Calculated properties

| compound | space group | case | theory | remark | result | measured |
|---|---|---|---|---|---|---|
| ordered ZnS0.6Se0.4 | R3m | at 2 GPa | PBEsol | - | hole effective mass m_h* harmonically averaged over directions 0.333 mₑ | - |
| Na2VMo2O8 | P-1 | - | PBE+U | - | unit-cell parameter a 5.184 Å; cell length b 5.903 Å; c-axis length 6.266 Å | - |
| Ga3B2N5 | I-4m2 | - | PBEsol | - | cell volume per atom 8.9 Å^3/atom | - |
| HfTiV2O8 | P2 | +1.6% biaxial strain in the (001) plane, other dimensions held | PBE | - | calculated band gap 0.00 eV | - |
| chalcopyrite ZnSiP2 | I-42d | on the lattice of ZnGeP2 | HSE06@PBE | - | calculated minimum direct energy gap 2.181 eV | unstrained ZnSiP2 (chalcopyrite, I-42d): smallest direct gap 2.96 eV (298 K, at Gamma) |
| ordered Ge0.875Si0.125 | P3m1 | - | MACE-MPA-0+D3(BJ) (machine-learned potential) | - | enthalpy of formation 0.01 eV atom⁻¹ | - |
| Cs2PdF6 | Fm-3m | +2% uniaxial strain along [111] | PBEsol | - | cell volume per atom 20.1 Å^3/atom | unstrained Cs2PdF6 (Fm-3m): volume 20.25 Å³/atom (diffraction) |
| CuGaSiO4 | I212121 | at 3 GPa | r2SCAN | - | conduction-band effective mass 0.50 mₑ | - |
| Mg2Cd3ZnTe6 | C222 | +1% uniaxial strain along [100] | r2SCAN | - | unit-cell parameter a 6.522 Å; cell length b 19.30 Å; c-axis length 6.410 Å; volumetric mass density 5.009 g/cm3; ⟨d_NN⟩ 2.754 Å; d_min(Te–first shell) 2.671 Å | - |
| ReTe2 | - | 2D slab, on the lattice of WTe2 | PBEsol | - | ⟨d_NN⟩ 2.672 Å; separation of the outermost nuclei along the surface normal 3.513 Å; average distance from the Re site to its 6 nearest neighbors 2.672 Å | - |
| SnHf3O8 | C2/m | on the lattice of SnGe3O8 | HSE06@PBE | doubtful: the cells may differ in a second way, such as a distortion that only some of them made, so their differences needn't come from the stated change | calculated band gap 5.58 eV | - |
| BiTaS2Se2 | P3m1 | at 4.5 GPa | AM05 | - | calculated band gap 0.00 eV | - |
| Ti3Sb | Pm-3n | - | PET-OMat-S (machine-learned potential) | - | enthalpy of formation -0.38 eV atom⁻¹ | - |
| BiRuO3 | R3m | - | MACE-MPA-0 (machine-learned potential) | - | min. optical phonon freq. at Γ (imag. as negative) 80.36 cm⁻¹ | - |
| HgO | P3221 | -0.75% uniaxial strain along [1-100] | HSE06@PBE | - | calculated band gap 2.16 eV | unstrained HgO (Pnma): band gap 2.2 eV (at an unstated temperature) |
| ordered GeS0.5Se0.5 | R-3m | - | PW91 | doubtful: the gap is so narrow that the bands may be crossed or inverted | calculated minimum direct energy gap 0.074 eV | GeS0.5Se0.5 (alloy, Pnma): smallest direct gap 1.38 eV (polarised absorption and photoreflectance) |